Relaxed structures from a DFT study of B on Al's site in AlF3 (R-3c)

They can include metastable forms and reference structures, such as a clean host or a free molecule. Learned potentials proposed many of the starting structures, and made any amorphous part.

A periodic cell (Al15BF48, charge +1, net moment 1 μB), relaxed in HSE06:
64
Lattice="-4.884 -8.4593 0 -9.768 0 0 -4.884 -2.8198 -8.323" pbc="T T T"
Al -7.366 -7.04 -8.297
B -5.037 -2.685 -7.736
F -13.881 -3.701 -7.465
F -11.928 -5.555 -7.37
F -14.233 -9.854 -7.276
F -11.181 -8.091 -7.316
F -16.051 -8.037 -7.296
F -13.619 -7.408 -7.324
F -8.768 -7.433 -7.26
F -6.938 -5.59 -7.272
F -8.704 -3.81 -7.267
F -11.207 -3.144 -7.341
F -9.38 -9.936 -7.24
F -6.219 -3.021 -7.002
Al -14.637 -8.438 -6.255
Al -12.218 -4.169 -6.303
Al -9.816 -8.414 -6.203
Al -7.384 -4.248 -6.15
F -10.796 -9.548 -5.253
F -8.428 -5.362 -5.262
F -13.318 -5.17 -5.318
F -10.83 -4.551 -5.253
F -12.679 -2.755 -5.326
F -15.703 -9.474 -5.242
F -13.227 -8.813 -5.213
F -8.388 -8.763 -5.172
F -15.026 -7.038 -5.2
F -10.302 -7.028 -5.226
F -6.011 -4.647 -5.085
F -7.789 -2.842 -5.106
Al -17.098 -9.869 -4.207
Al -9.847 -5.639 -4.218
Al -12.196 -9.821 -4.147
Al -14.614 -5.654 -4.137
F -11.142 -2.534 -3.282
F -11.664 -8.387 -3.249
F -13.536 -6.665 -3.167
F -8.796 -6.732 -3.207
F -9.285 -4.261 -3.214
F -6.891 -8.503 -3.08
F -11.187 -5.893 -3.114
F -4.493 -4.228 -3.114
F -6.303 -2.423 -3.109
F -3.825 -1.79 -3.139
F -8.755 -1.659 -3.074
F -6.205 -6.13 -2.995
Al -9.71 -2.871 -2.254
Al -7.441 -7.071 -2.184
Al -12.126 -7.064 -2.073
Al -4.878 -2.8 -2.085
F -12.891 -8.185 -1.101
F -10.566 -7.3 -1.129
F -7.636 -5.715 -1.055
F -10.798 -3.785 -1.082
F -8.38 -3.227 -1.124
F -5.222 -1.367 -1.056
F -8.198 -8.116 -0.998
F -12.555 -5.614 -1.029
F -5.914 -3.835 -1.04
F -3.475 -3.172 -1.018
F -10.582 -1.768 -0.985
F -5.474 -8.107 -0.694
Al -9.739 -8.417 -0.021
Al -7.335 -4.225 -0.04

A periodic cell (Al15BF48, charge +1, net moment 1 μB), relaxed in HSE06 with forces of up to 0.20 eV/Å left:
64
Lattice="-4.884 -8.4593 0 -9.768 0 0 -4.884 -2.8198 -8.323" pbc="T T T"
Al -17.092 -7.072 -8.313
B -9.903 -11.049 -7.764
F -13.801 -3.574 -7.552
F -11.938 -5.535 -7.366
F -11.235 -3.118 -7.383
F -14.245 -9.879 -7.28
F -16.082 -8.107 -7.257
F -13.615 -7.446 -7.29
F -6.895 -5.62 -7.315
F -8.71 -3.852 -7.309
F -11.17 -8.044 -7.242
F -8.741 -7.422 -7.231
F -6.229 -3.024 -7.171
F -9.392 -9.917 -7.032
Al -12.201 -4.15 -6.297
Al -14.653 -8.463 -6.238
Al -7.34 -4.274 -6.245
Al -9.799 -8.361 -6.134
F -13.289 -5.167 -5.312
F -10.782 -4.508 -5.288
F -12.68 -2.748 -5.323
F -15.691 -9.497 -5.201
F -13.246 -8.83 -5.175
F -15.028 -7.035 -5.204
F -10.268 -6.969 -5.165
F -8.355 -5.334 -5.249
F -5.943 -4.599 -5.184
F -7.746 -2.857 -5.221
F -10.834 -9.442 -5.122
F -8.379 -8.731 -5.1
Al -14.634 -5.631 -4.181
Al -9.78 -5.544 -4.212
Al -7.389 -1.477 -4.155
Al -12.211 -1.418 -4.158
F -11.233 -2.588 -3.253
F -13.546 -6.655 -3.169
F -11.206 -5.846 -3.166
F -9.323 -4.204 -3.187
F -6.882 -8.486 -3.058
F -11.79 -8.447 -3.085
F -8.806 -6.669 -3.149
F -6.227 -6.091 -3.053
F -4.495 -4.233 -3.136
F -6.321 -2.458 -3.11
F -8.789 -1.78 -3.122
F -3.862 -1.785 -3.127
Al -7.417 -7.057 -2.182
Al -12.114 -6.903 -2.129
Al -9.857 -2.862 -2.073
Al -4.883 -2.824 -2.077
F -12.919 -8.471 -1.444
F -10.686 -7.328 -1.12
F -10.846 -4.097 -1.127
F -8.39 -3.299 -1.091
F -10.42 -1.649 -1.071
F -5.242 -1.375 -1.064
F -8.244 -8.099 -1.022
F -7.556 -5.758 -0.997
F -5.907 -3.847 -1.024
F -3.472 -3.241 -1.043
F -12.703 -5.777 -0.93
F -5.267 -7.738 -0.681
Al -9.735 -8.434 -0.029
Al -7.335 -4.228 -0.016

A periodic cell (Al15BF48, charge +1, net moment 1 μB), relaxed in DD-RSH-CAM with forces of up to 0.17 eV/Å left:
64
Lattice="-4.884 -8.4593 0 -9.768 0 0 -4.884 -2.8198 -8.323" pbc="T T T"
B -5.041 -2.644 -7.674
F -13.829 -3.592 -7.452
F -12.074 -5.562 -7.36
F -11.163 -3.266 -7.371
F -14.394 -9.862 -7.283
F -11.093 -7.974 -7.327
F -15.98 -7.922 -7.293
F -13.54 -7.549 -7.324
F -7.013 -5.555 -7.337
F -8.633 -3.694 -7.273
F -9.431 -9.912 -7.164
F -8.669 -7.525 -7.239
F -6.144 -3.078 -6.907
Al -14.641 -8.446 -6.254
Al -12.224 -4.17 -6.303
Al -9.799 -8.406 -6.197
Al -7.385 -4.253 -6.162
F -10.88 -9.458 -5.28
F -8.499 -5.291 -5.318
F -13.391 -5.036 -5.309
F -10.9 -4.654 -5.258
F -12.541 -2.737 -5.337
F -15.774 -9.352 -5.23
F -13.313 -8.96 -5.209
F -14.879 -7.036 -5.214
F -10.203 -7.046 -5.21
F -8.456 -8.845 -5.125
F -6.082 -4.777 -5.1
F -7.696 -2.881 -5.07
Al -17.097 -9.861 -4.196
Al -14.62 -5.65 -4.151
Al -9.843 -5.652 -4.241
Al -12.21 -9.841 -4.147
F -11.797 -8.385 -3.275
F -9.366 -4.263 -3.272
F -11.078 -2.426 -3.26
F -8.728 -6.624 -3.219
F -13.477 -6.54 -3.182
F -7.002 -8.511 -3.054
F -11.117 -5.986 -3.118
F -4.644 -4.235 -3.114
F -6.233 -2.316 -3.116
F -3.756 -1.917 -3.143
F -6.154 -6.238 -3.029
F -8.699 -1.789 -3.033
Al -9.73 -2.947 -2.255
Al -7.435 -7.048 -2.191
Al -12.131 -7.06 -2.099
Al -4.876 -2.806 -2.088
F -12.987 -8.1 -1.154
F -10.628 -7.424 -1.153
F -7.5 -5.697 -1.072
F -10.851 -3.762 -1.138
F -8.461 -3.343 -1.108
F -5.079 -1.373 -1.064
F -8.242 -7.995 -0.992
F -12.447 -5.644 -1.018
F -5.989 -3.709 -1.041
F -3.531 -3.299 -1.034
F -10.528 -1.701 -0.944
F -5.522 -8.07 -0.576
Al -9.737 -8.425 -0.031
Al -7.329 -4.224 -0.033
Al -2.448 -4.232 -0.007

A periodic cell (Al15BF48, charge +1, net moment 1 μB), relaxed in HSE06 with forces of up to 0.24 eV/Å left:
64
Lattice="-4.884 -8.4593 0 -9.768 0 0 -4.884 -2.8198 -8.323" pbc="T T T"
B -4.953 -2.615 -7.692
F -13.796 -3.645 -7.451
F -11.247 -3.137 -7.384
F -14.269 -9.881 -7.287
F -16.072 -8.096 -7.272
F -11.14 -8.081 -7.272
F -13.599 -7.465 -7.296
F -11.924 -5.563 -7.342
F -6.91 -5.612 -7.32
F -8.706 -3.834 -7.314
F -8.726 -7.436 -7.229
F -6.207 -2.991 -7.187
F -9.324 -9.953 -6.979
Al -12.21 -4.16 -6.288
Al -14.654 -8.463 -6.242
Al -7.351 -4.264 -6.244
Al -9.79 -8.361 -6.128
F -13.281 -5.178 -5.294
F -10.778 -4.491 -5.291
F -12.666 -2.751 -5.303
F -15.704 -9.478 -5.203
F -13.253 -8.833 -5.183
F -15.03 -7.025 -5.226
F -10.28 -6.953 -5.196
F -8.364 -5.327 -5.249
F -5.942 -4.593 -5.204
F -7.728 -2.844 -5.218
F -10.826 -9.448 -5.145
F -8.378 -8.714 -5.075
Al -14.646 -5.628 -4.19
Al -9.804 -5.534 -4.219
Al -12.206 -1.417 -4.148
Al -7.372 -1.442 -4.145
F -11.218 -2.58 -3.253
F -13.581 -6.653 -3.178
F -8.845 -6.677 -3.171
F -11.225 -5.842 -3.176
F -9.32 -4.21 -3.179
F -11.776 -8.431 -3.113
F -6.267 -6.083 -3.09
F -4.518 -4.235 -3.139
F -6.313 -2.451 -3.111
F -8.768 -1.791 -3.118
F -3.854 -1.786 -3.12
F -6.88 -8.48 -3.046
Al -7.459 -7.047 -2.213
Al -12.139 -6.929 -2.164
Al -9.847 -2.854 -2.072
Al -4.882 -2.823 -2.082
F -13.084 -8.394 -1.411
F -10.738 -7.355 -1.115
F -10.833 -4.086 -1.127
F -8.384 -3.304 -1.082
F -10.404 -1.642 -1.062
F -5.248 -1.383 -1.059
F -8.273 -8.08 -1.037
F -12.694 -5.767 -0.962
F -7.55 -5.758 -1.018
F -5.907 -3.844 -1.026
F -3.478 -3.24 -1.043
F -5.099 -7.778 -0.645
Al -9.755 -8.434 -0.035
Al -12.206 -4.254 -0.007
Al -7.323 -4.24 -0.014

A periodic cell (Al15BF48, charge +1, net moment 1 μB), relaxed in DD-RSH-CAM with forces of up to 0.17 eV/Å left:
64
Lattice="-4.884 -8.4593 0 -9.768 0 0 -4.884 -2.8198 -8.323" pbc="T T T"
B -4.981 -2.614 -7.643
F -7.033 -5.593 -7.357
F -13.753 -3.557 -7.445
F -11.194 -3.274 -7.403
F -14.43 -9.883 -7.298
F -15.994 -7.965 -7.293
F -11.07 -7.958 -7.274
F -13.52 -7.599 -7.299
F -12.077 -5.575 -7.329
F -8.645 -3.71 -7.299
F -8.655 -7.546 -7.217
F -6.158 -3.103 -7.099
F -9.418 -9.96 -6.911
Al -14.655 -8.464 -6.253
Al -12.227 -4.165 -6.291
Al -7.351 -4.259 -6.239
Al -9.786 -8.357 -6.124
F -8.436 -5.24 -5.296
F -13.345 -5.051 -5.262
F -10.859 -4.593 -5.287
F -12.55 -2.723 -5.342
F -10.901 -9.356 -5.18
F -15.786 -9.336 -5.211
F -13.33 -8.971 -5.199
F -14.865 -7.027 -5.233
F -10.174 -6.959 -5.175
F -6.02 -4.738 -5.197
F -7.62 -2.866 -5.167
F -8.453 -8.785 -5.035
Al -7.327 -9.866 -4.157
Al -14.649 -5.635 -4.186
Al -9.789 -5.524 -4.233
Al -7.359 -1.425 -4.149
F -11.133 -2.458 -3.277
F -11.873 -8.377 -3.186
F -8.752 -6.551 -3.178
F -13.514 -6.546 -3.163
F -11.13 -5.895 -3.157
F -9.402 -4.174 -3.231
F -6.197 -6.215 -3.106
F -4.674 -4.247 -3.13
F -6.237 -2.311 -3.108
F -3.783 -1.926 -3.133
F -8.676 -1.847 -3.078
F -7.014 -8.496 -3.017
Al -7.44 -7.029 -2.2
Al -12.096 -6.928 -2.208
Al -9.831 -2.859 -2.091
Al -4.884 -2.827 -2.085
F -13.157 -8.445 -1.41
F -10.917 -4.004 -1.183
F -10.809 -7.496 -1.14
F -8.452 -3.443 -1.087
F -10.283 -1.65 -1.064
F -5.091 -1.389 -1.062
F -8.343 -7.953 -1.033
F -12.583 -5.813 -0.963
F -7.405 -5.748 -1.03
F -5.989 -3.708 -1.023
F -3.554 -3.376 -1.049
F -5.205 -7.771 -0.543
Al -9.753 -8.444 -0.034
Al -12.208 -4.26 -0.018
Al -7.324 -4.242 -0.014
